DFT results

We ran HSE06@PBE on rock-salt CaTe and found that its calculated band-gap energy is 2.3 eV. In experiments on CaTe (Fm-3m), the optical gap is 4.1 eV.
We ran DFT-PBEsol on half-Heusler MnPtSn (under 12 GPa pressure) and found that its volume is 18 Å³ per atom. As measured, MnPtSn (F-43m) at ambient pressure has a volume of 20.48 Å³/atom (diffraction).
When AlB2-type ScB2 (under 3 GPa pressure) is calculated with DFT-PBE, the volume is 10 Å³ per atom. Measurements on ScB2 (P6/mmm) at ambient pressure find a volume of 10.08 Å³/atom (diffraction).
When InGa3Al2P6 (Cm, #8) is calculated with GFN1-xTB (tight binding), the Voigt–Reuss–Hill shear modulus is 36.23 GPa, the E_Hill is 92.77 GPa, the polycrystalline Poisson's ratio ν (Hill average) is 0.280, the Vickers hardness HV from an empirical formula is 5.471 GPa, the longitudinal sound velocity vl (polycrystalline) is 5.857 km/s and the vt (polycrystal) is 3.236 km/s.
We ran DFT-PBEsol on MgCuP (Pnma, #62) and found that its maximum distance from P to its first-shell neighbors is 2.743 Å.
When an atomically thin sheet of WMoSe4 is calculated with DFT-PBEsol, the formation energy from the elements is -0.5 eV per atom.
We ran SCAN on Cs2TlBiF6 (Fm-3m, #225) and found that its average electron effective mass is 0.43 m0.
When HfMoO5 (Pm) is calculated with DFT-PBEsol (remark: without LO-TO splitting), the maximum zone-center phonon frequency (no LO-TO splitting) is 870 cm-1.
We ran LAK on MnFe2Pt3Ni6 (Pmm2, #25) (+3.6% (100) biaxial strain, out-of-plane dimension fixed) and found that its near-Fermi-level density of states (DOS, window half-width ≈ 0.4 eV) is 0.443 states/eV per atom, its spin polarization near EF is -38.47 % and its largest atomic spin magnetic moment is 3.939 μB.
We ran DFT-PBEsol on MoCoSi4 (P4/mmm) (remark: doubtful: it includes the strain energy of another functional's geometry) and found that its formation energy from the elements is -0.4 eV per atom.
We ran HSE06@PBE on an atomically thin sheet of Ga6Se5S and found that its calculated band-gap energy is 2.8 eV.
When ZrSi5C6 (P3m1, #156) is calculated with SevenNet-0 (machine-learned potential) (remark: doubtful: the cell is unstable against strain in DFT), the bulk elastic modulus is 203 GPa.
We ran HSE06@PBE on PbFCl-type BaFCl (under uniaxial strain of +1% in the [110] direction) and found that its calculated lowest direct band-gap energy E_dir is 6.882 eV.
We ran Stillinger-Weber (force field) on Cd2SeTe (P3m1, #156) and found that its volume is 31 Å³ per atom.
We ran DFT-PBE on HfZrCu2Si4 (P4mm, #99) (-2% (001) biaxial strain) and found that its lattice parameter along the a axis is 3.626 Å, its unit-cell parameter c is 9.219 Å, its crystallographic density Dx is 6.975 g/cm³, its nearest-neighbor distance averaged over all atoms is 2.524 Å, its shortest Hf–neighbor distance in the first coordination shell is 2.704 Å and its maximum distance from Hf to its first-shell neighbors is 3.046 Å.
We ran CHGNet 0.3.0 (machine-learned potential) on a sheet of LiBr and found that its mean in-plane stiffness (2D Young's modulus) is 6.60 N/m.
We ran PET-OMAD-S (machine-learned potential) on LaScSn (I4/mmm, #139) (remark: without LO-TO splitting) and found that its maximum zone-center phonon frequency (no LO-TO splitting) is 208 cm-1.
When GaB4N4P (R3m, #160) is calculated with PET-OMat-S (machine-learned potential), the elastic constant C44 is 184.5 GPa.
We ran WC on FePtPdNi (Pmm2, #25) (+3.6% (001) biaxial strain) and found that its near-Fermi-level density of states (DOS, window half-width ≈ 0.4 eV) is 1.003 states/eV per atom, its spin polarization near EF is -53.64 % and its largest atomic spin magnetic moment is 3.234 μB.
When gamma-Si3N4 (Fd-3m) (+1.5% biaxial strain in the (001) plane, other dimensions held) is calculated with r²SCAN+D3(BJ), the average electron effective mass is 0.38 m0. In experiments on Si3N4 (amorphous), the electron mass is 0.5 m_e (film, approximate value).
We ran DFT-PBE on TiW (Cmmm, #65) (+2% (010) biaxial strain) (remark: without LO-TO splitting) and found that its maximum zone-center phonon frequency (no LO-TO splitting) is 217 cm-1.
We ran PBE0 on YScAl2N4 (Pmm2, #25) (-1.5% (100) biaxial strain) and found that its calculated band-gap energy is 2.6 eV.
We ran SevenNet-l3i5 (machine-learned potential) on Li2SrTaNbO7 (Cmmm) and found that its bulk elastic modulus is 109 GPa.
When TiHf2NbO8 (Pmmm) (+1.2% biaxial strain in the (100) plane) is calculated with DFT-PBEsol, the volume is 12 Å³ per atom.
When O3-NaScO2 (R-3m, #166) (under uniaxial strain of +2.4% in the [0001] direction) is calculated with mBJ, the calculated lowest direct band-gap energy E_dir is 5.965 eV.
We ran LAK on Al3NbO7 (Cmmm, #65) and found that its calculated band-gap energy is 1.8 eV.
When Mo3TiN4 (R-3m, #166) is calculated with optB88-vdW, the near-Fermi-level density of states (DOS, window half-width ≈ 0.2 eV) is 0.557 states/eV per atom.
We ran DFT-PBE on CdHgO2 (P4/mmm, #123) (+1.6% (001) biaxial strain) and found that its volume is 14 Å³ per atom. As measured, unstrained CdHgO2 (C2/m) has a volume of 15.04 Å³/atom (diffraction).
When Cs2SrV4O12 (P4/mmm) (+1.5% uniaxial strain along [001]) is calculated with DFT (r2SCAN), the volume is 19 Å³ per atom. In the lab, unstrained Cs2SrV4O12 (P4/mmm) shows a volume of 18.41 Å³/atom (diffraction).
When an atomically thin sheet of GeSb2Te4 (in-plane uniaxial ε = +1%, ⊥ shortest lattice translation) is calculated with HSE06@PBE, the calculated lowest direct band-gap energy E_dir is 0.778 eV.
We ran DFT-PBEsol on BaAl2ZrO6 (P4/mmm, #123) and found that its hole conductivity effective mass (directional harmonic mean) is 1.958 m0.
When Cd5SeTe4 (R3m, #160) (-0.8% (0001) biaxial strain) is calculated with bond-order (force field), the volume is 32 Å³ per atom.